First-principles data

Within r2SCAN+rVV10, triclinic TaTlCl$_6$ (P$\bar{1}$) is found to have a volume per atom of 27.1 A^3/atom.

Within DFT (PBEsol), tetragonal Cd$_2$Mg$_2$Sr (I4/mmm) is found to have a volume per atom of 26.5 A^3/atom.

Within DFT (r2SCAN), orthorhombic AlNaF$_4$ (Cmcm) (remark: without LO-TO splitting) is found to have a highest optical phonon frequency at Γ of 695 cm^-1.

orthorhombic CaN$_6$ (Fddd) was studied in hybrid DFT (HSE06), where its magnetic moment equals 0.00 μB per atom.

LiPtO2 (C2/m) was studied in DFT (r2SCAN), where its maximum local magnetic moment equals 0.27 μB, its μ$_{0M}$ equals 0.00 T and its magnetic energy difference ΔE = E$_{other}$ − E$_{FM}$ (lowest-energy other order) equals -100 meV per magnetic atom.

Within r2SCAN+rVV10, K2LiCuTe2 (P-4m2) is found to have a mass density of 4.06 g/cc, a decomposition energy (negative if stable) of 35 meV/atom and a cohesive energy per atom of 3.04 eV atom⁻¹.

Within DFT (r2SCAN), trigonal Be$_2$Ti$_3$B$_4$C$_2$ (P$\bar{3}$m1) is found to have a ΔE$_f$ of -0.82 eV atom⁻¹.

In experiments on LiTaO3 (R3c), the smallest direct gap is 4.9 eV (298 K) and the band gap is 4.8 eV. Within hybrid DFT (HSE06), ferroelectric LiTaO3 (R3c) is found to have a theoretical minimum direct band gap of 5.49 eV and a theoretical band gap including spin-orbit coupling of 5.34 eV.

orthorhombic BeBaBP$_2$ (Pmc2$_1$) was studied in DFT (r2SCAN), where its a* minus b* in the CIE L*a*b* colour space equals 8.

Experimentally, GaLiO2 (Pna21) has a band gap of 5.6 eV (powder, optical band gap). Within evGW0 from r2SCAN, tetragonal GaLiO$_2$ (I$\bar{4}$2d) is found to have an evGW0 direct band gap of 6.50 eV.

When BAsO4 (I-4) is measured, the refractive index is 1.68 (tetragonal, at 589 nm). Within r2SCAN, of the electrons alone, at long wavelengths, cristobalite-type BAsO$_4$ is found to have an index of refraction of 1.690 and a linear birefringence of 0.016.

Within DFT (r2SCAN), rhombohedral ScYS$_2$ (R$\bar{3}$m) is found to have a mass density of 4.24 g/cc, a decomposition energy (negative if stable) of 20 meV/atom and a density of states at the Fermi level of 0.50 per eV per atom.

Within DFT (r2SCAN), orthorhombic AgNaO$_2$ (Cmcm) is found to have a volume per atom of 14.3 A^3/atom.

Within DFT (r2SCAN), tetragonal Co$_2$ZrGe$_2$ (I4/mmm) is found to have a mass density of 8.13 g/cc, a decomposition energy (negative if stable) of 44 meV/atom, a cohesive energy per atom of 5.00 eV atom⁻¹ and a density of states at the Fermi level of 0.45 per eV per atom.

ScZr (Pm-3m) was studied in DFT (r2SCAN), where its ΔE$_f$ equals 0.18 eV atom⁻¹.

orthorhombic NiZrHf (Fmmm) was studied in DFT (r2SCAN), where its theoretical band gap equals 0.00 eV.

orthorhombic HfNaF$_5$ (Cmcm) (gap: HSE06, wavelength: 589, thickness: 500) was studied in DFT (r2SCAN), where its theoretical Kane energy parameter of the lowest vertical band-to-band transition equals 0.09 eV.

Within DFT (r2SCAN), TlInSe2 (R3m) (temperature: 600, doping: 19) is found to have a conductivity effective mass m*$_c$ for 10¹⁹ cm⁻³ n-type doping at 600 K of 0.29 m_e, an electron Fermi-surface complexity factor (carrier density 10¹⁹ cm⁻³, T = 600 K) of 5.3, a doping-optimised n-type power factor along the most favourable axis at 600 K for a 10 fs scattering time of 45.0 μW/(cm K²), a hole conductivity effective mass at 600 K and a carrier concentration of 10¹⁹ cm⁻³ of 0.40 m_e, a Fermi surface complexity factor at a hole concentration of 10¹⁹ cm⁻³ and 600 K of 3.0 and a best-axis power factor S²σ at optimal hole doping at 600 K for a relaxation time of 10 fs of 37.7 μW/(cm K²).

Within DFT (r2SCAN), CrB-type IrTh is found to have a volume per atom of 23.4 A^3/atom.

Within DFT (r2SCAN), rhombohedral Mo$_2$ZnLi$_2$N$_4$ (R$\bar{3}$m) (temperature: 300) is found to have a lattice thermal conductivity along the most conductive direction at 300 K (BTE, r2SCAN) of 22.81 W/m·K, an average LTC at 300 K excluding isotope scattering, from r2SCAN Boltzmann transport calculations of 18.30 W/m·K, a relative weight of four-phonon processes in the scattering of heat-conducting phonons at 300 K (r2SCAN Boltzmann transport) of 13 %, a phonon MFP at 50% of cumulative κ$_L$ at 300 K from the Boltzmann transport equation with r2SCAN of 19.7 nm, a κ$_{ph}$,a (300 K, r2SCAN BTE) of 22.81 W/m·K and a κ$_{ph}$(300 K) parallel to b from the Peierls–Boltzmann equation at the r²SCAN level of 22.81 W/m·K.

Within r2SCAN, for the best-conducting or the mean polarisation, orthorhombic IrAgO$_3$ (Cmcm) is found to have a ħω_p of the lowest plasmon (most conductive polarisation or polarisation average) of 8.81 eV.

In the lab, CuAl (C2/m) shows a volume of 14.03 Å³/atom (diffraction). CuAl (P213) was studied in DFT (r2SCAN), where its volume per atom equals 13.3 A^3/atom.

orthorhombic K$_2$SiP$_2$ (Ibam) was studied in r2SCAN, of the electrons alone, at long wavelengths, where its linear birefringence equals 0.482 and its index of refraction equals 2.245.

As measured, ReSeS (alloy, P-1) has an optical gap of 1.39 eV (exciton peak in optical absorption). Within G₀W₀@r2SCAN, cubic ReSeS (F$\bar{4}$3m) (start: r²SCAN) is found to have a lowest direct QP gap from one-shot GW starting from r2SCAN of 1.74 eV and a difference between the direct and fundamental band gaps (G0W0 from r2SCAN) of 0.64 eV.

Within DFT (r2SCAN), orthorhombic PdNaKTe$_2$ (Cmc2$_1$) (ISPIN = 1) is found to have a mass density of 4.37 g/cc and a cohesive energy per atom of 2.94 eV atom⁻¹.

Within r2SCAN+rVV10, trigonal Th$_2$ZnBaN$_4$ (P$\bar{3}$m1) is found to have a magnetic moment of 0.00 μB per atom.

Within DFT (PBEsol), orthorhombic Nb$_2$Ba$_2$O$_7$ (Ima2) is found to have an ε$_s$ of 41.7.

Within DFT (r2SCAN), tetragonal Y$_4$SiS$_3$ (I4/mmm) is found to have a ΔE$_f$ of -2.00 eV atom⁻¹.

Within r2SCAN+rVV10, monoclinic V$_3$Cd$_4$KO$_{12}$ (C2/c) is found to have a volume per atom of 13.8 A^3/atom.

Within r2SCAN+rVV10, LiCrSn2Se6 (C2/m) is found to have a conduction-band effective mass of 0.75 m_e.

rhombohedral InGeCl$_3$ (R3m) was studied in r2SCAN+rVV10, where its ΔE$_f$ equals -0.95 eV atom⁻¹.

Within DFT (r2SCAN), rhombohedral Th$_2$CuN$_3$ (R$\bar{3}$m) is found to have a mass density of 8.94 g/cc and a cohesive energy per atom of 6.38 eV atom⁻¹.